Computed values

Crystal & Symmetry & experiment & Theory & Bulk elastic modulus [GPa] \\
\hline
monoclinic LaYPd & P2₁/c & - & DFT-r2SCAN & 49 \\
triclinic Li₂Mg₂Si₄O₁₁ & P1̄ & - & DFT-r2SCAN & 82 \\
orthorhombic PdPt₂B & Cmcm & - & DFT-r2SCAN & 229 \\
orthorhombic Pr(HPO₃)(H₂PO₂)·2H₂O & P2₁2₁2₁ & - & r²SCAN+rVV10 & 22 \\
TbCoSi2 & Cmcm & - & DFT-r2SCAN & 134 \\
monoclinic Sr₂PdRhO₆ & C2/m & - & DFT-r2SCAN & 162 \\
rhombohedral GdNiO₃ & R3̄c & - & r²SCAN+U & 188 \\
monoclinic C₆H₁₁N₃O₃ & P2₁ & - & r²SCAN+rVV10 & 16 \\
Ti5AlPb2 & I4/mcm & - & DFT-r2SCAN & 105 \\
orthorhombic Rb₂PtSeS & Imm2 & - & r²SCAN+rVV10 & 38 \\
C14H11NO3 & P21 & - & r²SCAN+rVV10 & 9 \\
monoclinic Ba₈AuGa₂ & C2/m & - & DFT-r2SCAN & 15 \\
tetragonal SrNiRhAs₂ & P4/nmm & - & DFT-r2SCAN & 111 \\
tetragonal VAgSb & P4/nmm & - & DFT-r2SCAN & 74 \\
orthorhombic Cs₃SbS₄ & Pnma & - & r²SCAN+rVV10 & 17 \\
cubic Co₂₂B₆Sb & Fm3̄m & - & DFT-r2SCAN & 232 \\
InSiTe3 & C2/m & - & r²SCAN+rVV10 & 26 \\
tetragonal Rh₂InGa & P4/mmm & - & DFT-r2SCAN & 188 \\
hexagonal TaMoRh₆ & P6̄m2 & - & DFT-r2SCAN & 292 \\
Heusler DyPd₂Sn & - & - & DFT-r2SCAN & 121 \\
cubic Mn₂FeCo & F4̄3m & - & DFT-r2SCAN & 122 \\
orthorhombic InNbO₄ & Pnc2 & InNbO4 (P2/c): bulk modulus = 179 GPa (powder, synchrotron X-ray diffraction under pressure) & DFT-r2SCAN & 166 \\
rhombohedral Zn₃GaRhO₆ & R3m & - & DFT-r2SCAN & 184 \\
HfZnGa & P-6m2 & - & DFT-r2SCAN & 128 \\
monoclinic Sr₂BiPdO₆ & P2₁/c & - & DFT-r2SCAN & 140 \\
Rb2Se3 & Cmc21 & - & r²SCAN+rVV10 & 18 \\
orthorhombic Ba₄PtAg₃ & Pmm2 & - & DFT-r2SCAN & 27 \\
trigonal Cu₂GaCrO₄ & P3̄m1 & - & r²SCAN+U & 174 \\
tetragonal SrNiRhSb₂ & P4/nmm & - & DFT-r2SCAN & 91 \\
tetragonal La₂MgNi₂ & P4/mbm & - & DFT-r2SCAN & 57 \\
trigonal NaCaScCl₆ & P3̄1c & - & r²SCAN+rVV10 & 25 \\
rhombohedral Mg₂FeCo₃ & R3̄m & - & DFT-r2SCAN & 120 \\